First-principles data

When orthorhombic Cr2DyGe6Mn4 (Cmm2, no. 35) is calculated with DFT (PBE), the a-axis lattice constant is 5.132 angstrom, the b is 9.021 angstrom and the c-axis length is 8.198 angstrom.
When Ruddlesden-Popper Sr3Mo2O7 (I4/mmm) is calculated with DFT (PBE), the a-axis lattice constant is 3.996 angstrom, the c-axis length is 20.63 angstrom, the D_calc is 5.712 g/cm³, the ⟨dNN⟩ is 2.147 angstrom, the min. Sr–1NN distance is 2.446 angstrom and the d_max from Sr to its first coordination shell is 2.834 angstrom. Experiment gives Sr3Mo2O7 (I4/mmm) a = 3.967, c = 20.588 Å (powder, X-ray diffraction).
When antiperovskite CGaMn3 is calculated with DFT (PBE), the a-axis lattice constant is 3.809 angstrom, the D_calc is 7.408 g/cm³ and the ⟨dNN⟩ is 2.062 angstrom. In experiments on it, a = 3.884 Å (cubic antiperovskite).
When tetragonal NiO2Rb2 (I4/mmm, no. 139) is calculated with DFT (PBEsol), the a-axis lattice constant is 4.130 angstrom, the c-axis length is 12.96 angstrom, the D_calc is 3.932 g/cm³ and the ⟨dNN⟩ is 2.150 angstrom. In the lab, it shows a = 4.166, c = 13.146 Å (diffraction structure determination).
When monoclinic BiPb (C2/m, no. 12) (+1% uniaxial strain along [100]) is calculated with DFT (PBE), the a-axis lattice constant is 16.09 angstrom, the b is 4.737 angstrom, the c-axis length is 7.371 angstrom, the D_calc is 9.872 g/cm³, the ⟨dNN⟩ is 3.191 angstrom and the min. Pb–1NN distance is 3.142 angstrom.
We ran DFT (PBE) on Sm4ScCo5Ge5 (R3m) and found that its a-axis lattice constant is 4.079 angstrom and its c-axis length is 62.97 angstrom.
We ran DFT (PBE) on zinc-blende AlAs and found that its a-axis lattice constant is 5.729 angstrom, its D_calc is 3.599 g/cm³, its ⟨dNN⟩ is 2.481 angstrom, its min. Al–1NN distance is 2.481 angstrom and its d_max from Al to its first coordination shell is 2.481 angstrom. Experiment gives AlAs (F-43m) a = 5.668 Å (sphalerite, 300 K) and a density of 3.73 g/cm³ (300 K).
We ran r²SCAN+D3(BJ) on orthorhombic AlB7N8 (Pmm2, no. 25) and found that its a-axis lattice constant is 2.558 angstrom, its b is 6.636 angstrom, its c-axis length is 9.011 angstrom, its D_calc is 2.330 g/cm³ and its ⟨dNN⟩ is 1.459 angstrom.
When trigonal Co9FeMnPt (P3m1, no. 156) (-2% biaxial strain in the (0001) plane) is calculated with DFT (PBE), the a-axis lattice constant is 4.980 angstrom, the c-axis length is 6.300 angstrom, the D_calc is 10.26 g/cm³, the ⟨dNN⟩ is 2.477 angstrom, the min. Pt–1NN distance is 2.490 angstrom and the d_max from Pt to its first coordination shell is 2.572 angstrom.
When Sn2Si3Ge5 (Cm) (+1.2% biaxial strain in the (100) plane) is calculated with DFT (PBEsol), the a-axis lattice constant is 13.55 angstrom, the b is 4.122 angstrom, the c-axis length is 10.11 angstrom, the D_calc is 4.656 g/cm³, the ⟨dNN⟩ is 2.466 angstrom and the min. Si–1NN distance is 2.422 angstrom.
When orthorhombic F4Te (P212121, no. 19) is calculated with PBE+D3(BJ), the a-axis lattice constant is 5.486 angstrom, the b is 5.954 angstrom, the c-axis length is 9.827 angstrom, the D_calc is 4.213 g/cm³, the ⟨dNN⟩ is 1.961 angstrom and the min. Te–1NN distance is 1.883 angstrom. Experimentally, it has a = 5.36, b = 6.22, c = 9.64 Å (diffraction, on the paper's own axes) and a density of 4.22 g/cm³ (orthorhombic, single crystal, pycnometry).
When tetragonal ordered In0.8Ga0.2P0.2As0.8 (I4mm, no. 107) (+2.25% biaxial strain in the (001) plane) is calculated with DFT (PBE), the a-axis lattice constant is 4.081 angstrom, the c-axis length is 27.97 angstrom, the D_calc is 6.127 g/cm³, the ⟨dNN⟩ is 2.727 angstrom, the min. As–1NN distance is 2.663 angstrom and the d_max from As to its first coordination shell is 2.981 angstrom.
We ran DFT (PBE) on monoclinic ordered NiGe0.125Si0.875 (Pm, no. 6) (+1.2% uniaxial strain along [001]) and found that its a-axis lattice constant is 5.231 angstrom, its b is 3.334 angstrom, its c-axis length is 11.44 angstrom, its D_calc is 6.149 g/cm³, its ⟨dNN⟩ is 2.298 angstrom and its min. Ge–1NN distance is 2.351 angstrom.
We ran DFT (PBE) on tetragonal O6ReW (P4/mmm, no. 123) (at 2.5 GPa) and found that its a-axis lattice constant is 3.800 angstrom, its c-axis length is 7.604 angstrom, its D_calc is 7.047 g/cm³, its ⟨dNN⟩ is 1.893 angstrom, its min. W–1NN distance is 1.900 angstrom and its d_max from W to its first coordination shell is 1.921 angstrom.
When Mo2SeTe3 (P3m1) (+1.6% uniaxial strain along [0001]) is calculated with rev-vdW-DF2, the a-axis lattice constant is 3.472 angstrom, the c-axis length is 14.01 angstrom, the D_calc is 7.420 g/cm³, the ⟨dNN⟩ is 2.673 angstrom, the min. Se–1NN distance is 2.569 angstrom and the d_max from Se to its first coordination shell is 2.569 angstrom.
We ran DFT (PBE) on tetragonal GeHfO8Si2 (I-4m2, no. 119) (+0.8% biaxial strain in the (001) plane) and found that its a-axis lattice constant is 6.497 angstrom, its c-axis length is 5.998 angstrom, its D_calc is 5.710 g/cm³, its ⟨dNN⟩ is 1.715 angstrom, its min. O–1NN distance is 1.633 angstrom and its d_max from O to its first coordination shell is 1.655 angstrom.
When Na2CdSnSe4 (C2/m) is calculated with DFT (PBEsol), the a-axis lattice constant is 14.05 angstrom, the b is 3.971 angstrom, the c-axis length is 6.911 angstrom, the D_calc is 5.186 g/cm³, the ⟨dNN⟩ is 2.776 angstrom and the cell angle beta (conventional cell) is 99.91 degrees.
We ran DFT (PBE) on Os3NiSb3As5 (Pm) and found that its a-axis lattice constant is 5.620 angstrom, its b is 3.171 angstrom, its c-axis length is 12.81 angstrom, its D_calc is 9.959 g/cm³, its ⟨dNN⟩ is 2.514 angstrom and its cell angle beta (conventional cell) is 90.77 degrees.
We ran DFT (PBE) on a sheet of SnPtS2Se2 and found that its a-axis lattice constant is 3.714 angstrom, its b is 6.411 angstrom, its ⟨dNN⟩ is 2.492 angstrom, its distance between the outermost atomic planes is 3.125 angstrom, its min. Sn–1NN distance is 2.591 angstrom and its d_max from Sn to its first coordination shell is 2.706 angstrom.
When monoclinic ordered Ta0.5Nb1.5VC3 (C2/m, no. 12) (+1.6% uniaxial strain along [010]) is calculated with DFT (PBEsol), the a-axis lattice constant is 10.13 angstrom, the b is 3.133 angstrom, the c-axis length is 8.686 angstrom, the D_calc is 8.440 g/cm³, the ⟨dNN⟩ is 2.136 angstrom and the min. Nb–1NN distance is 2.171 angstrom.
We ran DFT (PBEsol) on orthorhombic BFeNi (Ima2, no. 46) (+1.2% uniaxial strain along [010]) and found that its a-axis lattice constant is 4.172 angstrom, its b is 5.047 angstrom, its c-axis length is 4.939 angstrom, its D_calc is 8.005 g/cm³, its ⟨dNN⟩ is 2.110 angstrom and its min. Fe–1NN distance is 2.128 angstrom.
When alpha-quartz O2Si (-2% biaxial strain in the (0001) plane) is calculated with DFT (PBEsol), the a-axis lattice constant is 4.849 angstrom, the c-axis length is 5.463 angstrom, the D_calc is 2.691 g/cm³, the ⟨dNN⟩ is 1.620 angstrom, the min. O–1NN distance is 1.620 angstrom and the d_max from O to its first coordination shell is 1.625 angstrom. Measurements on unstrained O2Si (α-quartz, P3121) find a = 4.9, c = 5.397 Å (single crystal). Measurements on unstrained O2Si (β-quartz (low-temperature, trigonal), P3121) find a density of 2.65 g/cm³ (298 K).
When Nb6Cr3Ni3C2 (Imm2) is calculated with DFT (PBE), the a-axis lattice constant is 8.073 angstrom, the b is 8.131 angstrom and the c-axis length is 11.50 angstrom.
When hexagonal ordered Hf0.5Ti0.5O (P-6, no. 174) is calculated with DFT (PBE), the a-axis lattice constant is 5.134 angstrom, the c-axis length is 6.110 angstrom, the D_calc is 9.227 g/cm³ and the ⟨dNN⟩ is 2.100 angstrom.
We ran r2SCAN meta-GGA on WO3 (P-421m) (+1% uniaxial strain along [110]) and found that its a-axis lattice constant is 7.593 angstrom, its c-axis length is 3.879 angstrom, its D_calc is 6.885 g/cm³, its ⟨dNN⟩ is 1.784 angstrom, its min. W–1NN distance is 1.766 angstrom and its d_max from W to its first coordination shell is 2.126 angstrom. In the lab, unstrained WO3 (monoclinic, P21/c) shows a density of 7.2 g/cm³.
We ran DFT (PBEsol) on monoclinic ordered Ta0.5Nb0.5C (Cm, no. 8) (-1% uniaxial strain along [001]) and found that its a-axis lattice constant is 16.35 angstrom, its b is 3.150 angstrom, its c-axis length is 5.387 angstrom, its D_calc is 11.32 g/cm³, its ⟨dNN⟩ is 2.207 angstrom and its min. C–1NN distance is 2.200 angstrom.
We ran DFT (PBEsol) on hexagonal Be3Na2S4 (P-6m2, no. 187) (+2.4% biaxial strain in the (0001) plane) and found that its a-axis lattice constant is 7.124 angstrom, its c-axis length is 4.227 angstrom, its D_calc is 1.799 g/cm³, its ⟨dNN⟩ is 2.240 angstrom, its min. S–1NN distance is 2.031 angstrom and its d_max from S to its first coordination shell is 2.077 angstrom.
When monoclinic C2Se2Zn (Pc, no. 7) is calculated with DFT (PBEsol), the a-axis lattice constant is 5.231 angstrom, the b is 4.406 angstrom, the c-axis length is 6.841 angstrom, the D_calc is 5.454 g/cm³, the ⟨dNN⟩ is 1.814 angstrom and the cell angle beta (conventional cell) is 107.2 degrees.
When HfZrTiN3 (Imm2) (-0.75% biaxial strain in the (001) plane) is calculated with DFT (PBEsol), the a-axis lattice constant is 3.111 angstrom, the b is 4.406 angstrom, the c-axis length is 9.455 angstrom, the D_calc is 9.216 g/cm³, the ⟨dNN⟩ is 2.181 angstrom and the min. Zr–1NN distance is 2.203 angstrom.
When tetragonal Nb2Ru3Ta (P4/mmm, no. 123) is calculated with DFT (PBE), the a-axis lattice constant is 3.060 angstrom, the c-axis length is 10.26 angstrom, the D_calc is 11.58 g/cm³, the ⟨dNN⟩ is 2.726 angstrom, the min. Ta–1NN distance is 2.694 angstrom and the d_max from Ta to its first coordination shell is 2.694 angstrom.
We ran DFT (PBEsol) on alpha-GaLiO2 (R-3m, no. 166) (-0.5% uniaxial strain along [0001]) and found that its a-axis lattice constant is 2.918 angstrom, its c-axis length is 14.36 angstrom, its D_calc is 5.114 g/cm³, its ⟨dNN⟩ is 2.036 angstrom, its min. Ga–1NN distance is 2.003 angstrom and its d_max from Ga to its first coordination shell is 2.003 angstrom. As measured, unstrained GaLiO2 (orthorhombic, point group mm2, Pna21) has a density of 4.187 g/cm³ (single crystal). As measured, unstrained GaLiO2 (α, trigonal, R-3m) has a = 2.911, c = 14.47 Å.
When kappa-AlCFe3 (Pm-3m, no. 221) is calculated with DFT (PBEsol), the a-axis lattice constant is 3.727 angstrom, the D_calc is 6.625 g/cm³ and the ⟨dNN⟩ is 2.018 angstrom. Measurements on it find a = 3.758 Å (CaTiO3 type).